B2 CoGa, uniaxial strain ∥ [001]: +2.4%
functional: HSE06
density of states N(E) averaged over approximately E_F ± 0.2 eV: 0.319 states/eV per atom
average Fermi velocity: 3.358 10⁵ m/s

zircon-type hafnium orthosilicate, ε_biax = -1% in the (001) plane
functional: MACE-MPA-0 (machine-learned potential)
E_strain: 2.792 meV per atom
half-trace of the in-plane stress tensor (compression negative): -4.176 GPa

rhombohedral Sr₂RhZn (R3m)
functional: SevenNet-l3i5 (machine-learned potential)
cell volume per atom: 34.1 Å³ per atom

cubic NbInF₃ (Pm3̄m)
functional: PBEsol
remark: doubtful: two programs disagree under PBEsol
cell volume per atom: 15.3 Å³ per atom

rokühnite (H₄FeO₂Cl₂), uniaxial strain ∥ [001]: +1.5%
functional: PBEsol
net magnetic moment μ: 0.44 μB/atom
measured: unstrained H4FeO2Cl2 (C2/m): saturation moment per atom 0.4722 μB (in a saturating field, 4 K, static-field magnetization)

orthorhombic TlInCdGeTe₄ (I222)
functional: PET-MAD-S 1.6 (machine-learned potential)
cell volume per atom: 32.4 Å³ per atom

rhombohedral InAlS₃ (R3c), ε_biax = -1% in the (0001) plane
functional: PBEsol
lattice constant a: 6.234 Å
c-axis lattice parameter: 16.94 Å
density ρ: 4.158 g/cc
average nearest-neighbor distance: 2.408 Å
smallest first-neighbour distance of aluminum: 2.381 Å
longest center-to-vertex distance in the Al coordination polyhedron: 2.467 Å

tetragonal CaPt₂AlSn (P4/nmm)
functional: PBEsol
cell volume per atom: 19.9 Å³ per atom